Task: estimate the LDA result for rock-salt BrNa (remark: of the electrons alone, at long wavelengths).
Answer: optical index n 1.75 and optical birefringence 0.000
Experimentally, it has a refractive index of 1.62 (rocksalt, single crystal).

Task: estimate the HSE06 result for perovskite F3MnRb (lattice parameters and atomic positions from r2SCAN+D3) (remark: on the structure from r²SCAN+D3, of the electrons alone, at long wavelengths).
Answer: optical index n 1.51 and optical birefringence 0.000
Measurements on it find a refractive index of 1.478 (at 589 nm).

Q: What does GGA-PBE give for rock-salt FRb (remark: of the electrons alone, at long wavelengths)?
A: The optical index n is 1.44 and the optical birefringence is 0.000.
Experimentally, FRb (Fm-3m) has a refractive index of 1.396 (cubic, at 589 nm).

Task: estimate the r2SCAN with spin-orbit coupling, by independent particles and with the shift to HSE06's gap, at 589 nm result for rock-salt BaS (geometry optimized at the r²SCAN+rVV10 level).
Answer: optical index n 2.19 and optical birefringence 0.000
When it is measured, the refractive index is 2.155 (at 589 nm, 298 K).

Q: What does GGA-PBE give for orthorhombic CuGeO3 (space group Pmma) (remark: of the electrons alone, at long wavelengths)?
A: The optical index n is 2.27 and the optical birefringence is 0.931.

Task: estimate the HSE06+D3 result for anglesite (O4PbS) (space group Pnma) (remark: D3 may have made this false; of the electrons alone, at long wavelengths).
Answer: optical index n 1.83 and optical birefringence 0.0183
In experiments on it, the refractive index is 1.8823 (anglesite, at 589 nm, anisotropic crystal) and the size of the birefringence is 0.017 (anglesite, single crystal, at 589 nm).

Task: estimate the RPBE result for chalcopyrite CdGeP2 (remark: of the electrons alone, at long wavelengths).
Answer: optical index n 3.59 and optical birefringence 0.0845
As measured, it has a refractive index of 3.15 (chalcopyrite, at 10600 nm) and a size of the birefringence of 0.0551 (at 850 nm, optically positive, prism).

Task: estimate the r²SCAN result for CaTa2O6 (space group Pnma) (on the r2SCAN+rVV10 structure) (remark: of the electrons alone, at long wavelengths).
Answer: optical index n 2.14 and optical birefringence 0.181